First-principles data

Crystal, Space group, Method, Remark, Bulk modulus K [GPa], measured
Al₆Ag₆WMoTi₂, Fmmm, PET-OMAD-S (machine-learned potential), -, 128, -
PtMo₂C, P3̄m1, DFT (PBEsol), -, 293, -
La₂GdO₃, P3̄m1, DFT (PBEsol), -, 142, -
Zn₅Co₆Hf, Cmmm, DFT (PBEsol), -, 186, -
Ti6W3Co2Ni, Cmmm, EAM (force field), -, 165, -
Zn₃RhCa₂, P6₃/mmc, MACE-MPA-0 (machine-learned potential), -, 57, -
W3GeSi5, Fmm2, PET-OMat-S (machine-learned potential), -, 207, -
AlSiS₃, P3̄1m, HSE06 hybrid DFT, -, 74, -
TlCsCl₂, R3m, r2SCAN meta-GGA, -, 18, -
Nb3Ni5Sb5, C2, SevenNet-l3i5 (machine-learned potential), -, 105, -
AlFe₂, I4/mmm, DFT (PBEsol), doubtful: it relaxed to a cell whose proportions differ from the given one's by over 8%, 140, -
La3Au3As2PH3, R3, r2SCAN meta-GGA, -, 86, -
VCsCl₆, F4̄3m, SevenNet-l3i5 (machine-learned potential), -, 5, -
RhCo₃Te₄Br₄, R3m, rVV10, -, 36, -
Ga2S3, I41md, SevenNet-0 (machine-learned potential), -, 26, "Ga2S3 (Cc): bulk modulus = 49 GPa (powder, high-pressure X-ray diffraction data of Lai et al.)"
Ti₂CeO₆, P3̄1m, MACE-MPA-0 (machine-learned potential), -, 155, -
Pt₂CoNi₃, Pm, PET-OMat-S (machine-learned potential), -, 199, -
MgBaAsH, P3m1, DFT (PBEsol), -, 40, -
HgCd₂S₂Te, Imm2, DFT (PBEsol), -, 53, -
Zn₂Ni₃Ba, P6/mmm, HSE06 hybrid DFT, -, 85, -
Sc4SnC2Se, P-6m2, PET-MAD-S 1.6 (machine-learned potential), -, 91, -
Be2SbN3, Cmc21, PET-OMat-S (machine-learned potential), -, 162, -
Rh₃Ru, I4/mmm, DFT (PBEsol), -, 310, -
RhIr₂Mg₆, P3̄m1, PET-OMAD-S (machine-learned potential), -, 90, -
Al₂GaPdLa, Imm2, DFT (PBEsol), -, 92, -
Mg3Rh3In, R-3m, HSE12s, -, 115, -
Al₂Ga₂S₂TeSe₃, P1, r2SCAN meta-GGA, -, 33, -
Al₄GaInSbAs₅, Cm, PET-OMAD-S (machine-learned potential), -, 60, -
ZnZr₂Mg₂, I4/mmm, DFT (PBEsol), -, 71, -
GaPd₂RhSc₄, R3̄m, DFT (PBEsol), -, 119, -
Pd₂Cs₄Te₃Se, Pm, DFT (PBEsol), -, 24, -
FeCrNb₄B₄, P4/m, DFT-LDA, -, 283, -